Q: What does LDA give for tetragonal Au-Pd-In compound Au2PdIn (space group P4/mmm)?
A: The volume is 16.7 Å³/atom.

Task: estimate the PET-OMat-S (machine-learned potential) result for trigonal scandium indium nitride (Sc2InN3) (space group P-3m1).
Answer: volume 12.0 Å³/atom

Task: estimate the MACE-MPA-0 (machine-learned potential) result for orthorhombic hafnium titanium nitride (Hf3TiN4) (space group Cmmm) (under biaxial strain of -1% in the (100) plane).
Answer: volume 11.1 Å³/atom

Q: What does PBE+D3(BJ) give for wurtzite MgTe (space group P63mc)?
A: The volume is 33.0 Å³/atom.
Measurements on it find a volume of 33.00 Å³/atom (diffraction).

Q: What does MACE-MPA-0 (machine-learned potential) give for Cd3MnAs2I2 (space group P3m1) (-1% uniaxial strain along [1-100])?
A: The volume is 33.8 Å³/atom.

Q: What does MEAM (force field) give for rhombohedral Mn-Co-Ni compound MnCoNi6 (space group R-3m)?
A: The volume is 11.2 Å³/atom.

Q: What does r2SCAN give for monoclinic tin copper oxide (SnCu3O4) (space group P2/m) (under 1.5 GPa pressure)?
A: The volume is 12.3 Å³/atom.

Task: estimate the revTPSS result for GaB3P4 (space group P-43m).
Answer: volume 13.6 Å³/atom

Task: estimate the PBE result for cubic Ag4I3Cl (space group Pm-3m).
Answer: volume 27.7 Å³/atom

Task: estimate the PBE result for rock-salt HfC (space group Fm-3m).
Answer: volume 12.6 Å³/atom

Q: What does MACE-MPA-0 (machine-learned potential) give for orthorhombic strontium aluminum titanium oxide (SrAl2TiO6) (space group Imm2) (under biaxial strain of -3% in the (010) plane)?
A: The volume is 10.1 Å³/atom.

Task: estimate the PBE result for trigonal gallium aluminum nitride (GaAlN2) (space group P3m1).
Answer: volume 11.2 Å³/atom

Task: estimate the MACE-MPA-0+D3(BJ) (machine-learned potential) result for trigonal indium gallium aluminum nitride (In3GaAl2N6) (space group P3m1) (uniaxially strained by -1% along [0001]).
Answer: volume 13.1 Å³/atom

Task: estimate the PBE result for orthorhombic hafnium zirconium titanium oxide (HfZr2TiO8) (space group Cmm2) (under biaxial strain of +1.6% in the (001) plane).
Answer: volume 12.6 Å³/atom

Task: estimate the PBEsol result for Ba4HfSnZr2O12 (space group P4/mmm).
Answer: volume 14.5 Å³/atom

Task: estimate the PET-OMAD-S (machine-learned potential) result for monoclinic Pt-Cu compound PtCu5 (space group C2/m) (uniaxially strained by +0.5% along [001]).
Answer: volume 12.1 Å³/atom

Q: What does PET-OMat-S (machine-learned potential) give for orthorhombic lead titanium hafnium oxide (Pb2TiHfO6) (space group Pmm2)?
A: The volume is 13.9 Å³/atom.

Q: What does PBEsol give for antiperovskite Fe3PdN (under biaxial strain of +3% in the (001) plane)?
A: The volume is 11.4 Å³/atom.

Q: What does SevenNet-0 (machine-learned potential) give for trigonal Ag-In-Sn compound Ag2InSn (space group P3m1) (under biaxial strain of +2% in the (0001) plane)?
A: The volume is 23.1 Å³/atom.

Q: What does PBEsol give for trigonal hafnium titanium niobium carbide (HfTi4NbC6) (space group P3m1)?
A: The volume is 10.5 Å³/atom.

Task: estimate the SevenNet-l3i5 (machine-learned potential) result for MgCr4S8 (space group R3m) (remark: doubtful).
Answer: volume 18.5 Å³/atom

Q: What does GFN1-xTB (tight binding) give for α-Sn (space group Fd-3m) (at 2 GPa)?
A: The volume is 33.3 Å³/atom.
When Sn (Fd-3m) at ambient pressure is measured, the volume is 34.19 Å³/atom (diffraction).

Task: estimate the SCAN result for Cr3C2N (space group P-62m) (remark: doubtful).
Answer: volume 8.1 Å³/atom

Task: estimate the PBE result for trigonal Pb2GeS3 (space group P3m1).
Answer: volume 24.9 Å³/atom